We ran r2SCAN on Li3SbO4 (I4/mmm) (+0.8% biaxial strain in the (001) plane) and found that its ε∞ (isotropic average) is 3.812, its n_avg (long-wavelength limit, mean over directions) is 1.952 and its optical birefringence (extraordinary minus ordinary) is -0.039.
When RbCrSe2O8 (P-3m1) is calculated with r2SCAN, the maximum local spin moment is 2.840 μ_B.
When PdPtRb4F12 (R-3m) (P = 1.5 GPa) is calculated with PBE, the volume change is -7.537 %.
When Ni2Pt2SiGe3 (Pm) (+0.5% [001] uniaxial strain) is calculated with PBEsol, the cell parameter a is 5.374 Å, the unit-cell edge length b is 3.557 Å, the unit-cell edge length c is 6.014 Å, the density ρ is 10.88 g cm⁻³, the average nearest-neighbor distance ⟨dNN⟩ is 2.374 Å and the shortest Pt–neighbor distance in the first coordination shell is 2.409 Å.
When Ni2PtFe3 (C2/m) (+1% (001) biaxial strain) is calculated with PBE, the net magnetization is 1.63 Bohr magnetons per atom.
We ran PBE on Sc3CoBC3 (Cm) (-0.75% uniaxial strain along [100]) and found that its cell parameter a is 12.90 Å, its unit-cell edge length b is 3.412 Å, its unit-cell edge length c is 4.437 Å, its density ρ is 4.337 g cm⁻³, its average nearest-neighbor distance ⟨dNN⟩ is 1.882 Å and its shortest Co–neighbor distance in the first coordination shell is 2.091 Å.
When ZnCaO2 (C2/m) is calculated with PBEsol (remark: doubtful), the average nearest-neighbor distance ⟨dNN⟩ is 2.082 Å.
We ran LDA on Ir2Co (P-3m1) (+2% (0001) biaxial strain) and found that its average DOS within approximately ±0.2 eV of the Fermi level is 1.171 states/eV per atom, its average Fermi velocity is 4.408 10⁵ m/s, its near-EF spin polarization is -15.35 % and its maximum local spin moment is 1.341 μ_B.
We ran r2SCAN on CoAgAl2 (P4/mmm) (+1% uniaxial strain along [001]) and found that its average DOS within approximately ±0.2 eV of the Fermi level is 0.229 states/eV per atom, its average Fermi velocity is 8.593 10⁵ m/s, its near-EF spin polarization is 20.73 % and its maximum local spin moment is 0.753 μ_B.
We ran PBEsol on Ni5Co4Fe2Mn (Pmmm) and found that its cell parameter a is 3.494 Å, its unit-cell edge length b is 3.496 Å, its unit-cell edge length c is 10.38 Å, its density ρ is 9.117 g cm⁻³, its average nearest-neighbor distance ⟨dNN⟩ is 2.450 Å and its shortest Ni–neighbor distance in the first coordination shell is 2.444 Å.
We ran PW91 on L12 Pt3Y (Pm-3m) and found that its average DOS within approximately ±0.2 eV of the Fermi level is 0.688 states/eV per atom, its average Fermi velocity is 4.009 10⁵ m/s, its polycrystalline shear modulus in the Voigt-Reuss-Hill approximation is 70.83 GPa, its polycrystalline Young's modulus (Hill) is 186.5 GPa, its elastic stiffness constant C11 is 238.8 GPa and its elastic stiffness constant C12 is 135.0 GPa.
When Ga3InS4 (P3m1) is calculated with PET-MAD-S 1.6+D3(BJ) (machine-learned potential), the formation enthalpy is -0.80 eV per atom.
We ran PBE on Y2MgC2 (P-6m2) (lattice parameters set to MgSc2C2 values) and found that its average DOS within approximately ±0.2 eV of the Fermi level is 0.040 states/eV per atom.
We ran HSE06 on lead indium niobate (Amm2) (+1% (100) biaxial strain) and found that its calculated energy band gap is 3.87 eV.
When Ge5SSeTe3 (Cm) is calculated with r2SCAN, the calculated energy band gap is 0.65 eV.
When silica (Pna2_1) is calculated with non-SCC DFTB (tight binding), the volume is 13.9 Å³ per atom. In the lab, SiO2 (P3221) shows a volume of 12.58 Å³/atom (298 K, diffraction).